Q: What does r2SCAN give for Ba3SrCu4O6 in P1?
A: The cell volume per atom is 20.4 Å³/atom.

Task: estimate the r2SCAN result for MgAgInSe3 in Cm.
Answer: cell volume per atom 27.5 Å³/atom

Q: What does MACE-MPA-0 (machine-learned potential) give for LaTi2O6 in I-42m?
A: The cell volume per atom is 13.1 Å³/atom.

Task: estimate the MACE-MPA-0 (machine-learned potential) result for MnPdAu4Ni6 in Pmm2.
Answer: cell volume per atom 14.1 Å³/atom

Q: What does PBEsol+D3(BJ)-ATM give for HfTiIrAl8 in I4/mmm?
A: The cell volume per atom is 15.9 Å³/atom.

Task: estimate the MACE-MPA-0 (machine-learned potential) result for MnP-type rhodium germanide.
Answer: cell volume per atom 15.5 Å³/atom
In experiments on RhGe (Pnma), the volume is 15.01 Å³/atom (diffraction).

Task: estimate the PBEsol result for La2MnGaO6 in R-3.
Answer: cell volume per atom 11.7 Å³/atom

Q: What does HSE06 give for Nb8NiPt3 in C2/m?
A: The cell volume per atom is 16.4 Å³/atom.